Be2GaSi2N5 in Cc; r²SCAN; bulk modulus: 224 GPa
NiIrGe₂ in Pmc2₁, No. 26; r²SCAN; bulk modulus: 167 GPa
Rh₂Se₃ in Pbcn, No. 60; r2SCAN+rVV10; bulk modulus: 140 GPa
LiNbO3-type FeGaO₃; r2SCAN+U+rVV10; bulk modulus: 228 GPa; vs expt.: bulk modulus 223 GPa (powder, synchrotron X-ray diffraction in a diamond anvil cell)
InSi₂N₃ in Cmc2₁, No. 36; r²SCAN; bulk modulus: 201 GPa
Ni₈Cu₃ZnGa₂Ge₅ in P1, No. 1; r²SCAN; bulk modulus: 154 GPa
PuB₆O₁₂ in R-3, No. 148; r2SCAN+rVV10; bulk modulus: 53 GPa
Hf₉N₈Te₈ in R-3m, No. 166; r²SCAN; bulk modulus: 93 GPa
CaLaPd₆ in P4/mmm, No. 123; r²SCAN; bulk modulus: 113 GPa
VWNiPt₃ in Pmmn, No. 59; r²SCAN; bulk modulus: 262 GPa
TlBi4V5W4O32 in P1; r2SCAN+rVV10; bulk modulus: 78 GPa
ordered HgIn₁.₅Al₀.₅SnP₄ in P-4, No. 81; r2SCAN+rVV10; bulk modulus: 72 GPa
LiAg₃Ta₄O₁₂ in R3, No. 146; r²SCAN; bulk modulus: 147 GPa
Zn₃Al₂Sb₂Te₃ in C2, No. 5; r2SCAN+rVV10; bulk modulus: 52 GPa
ScZrCo₂Si₂ in Pmn2₁, No. 31; r²SCAN; bulk modulus: 149 GPa
SrCaFe2O5 in P212121; r²SCAN; bulk modulus: 130 GPa
Ba₄Zn₄Ge₁₉ in R3, No. 146; r²SCAN; bulk modulus: 59 GPa
YSc₂SbO₇ in Cmcm, No. 63; r²SCAN; bulk modulus: 185 GPa
β-Si₃N₄ in P6₃/m, No. 176; r²SCAN; bulk modulus: 255 GPa; vs expt.: bulk modulus 236 GPa (β)
MgTaIrZn in F-43m, No. 216; r²SCAN; bulk modulus: 181 GPa
Pd₅B in P2₁/c, No. 14; r²SCAN; bulk modulus: 173 GPa
TaMo₅HTe₆I₂ in P3₁, No. 144; r²SCAN; bulk modulus: 37 GPa
La₂Pb₅Sn₃ in Cmmm, No. 65; r²SCAN; bulk modulus: 48 GPa
FrAl2SbTe2 in P-4m2; r2SCAN+D4; bulk modulus: 33 GPa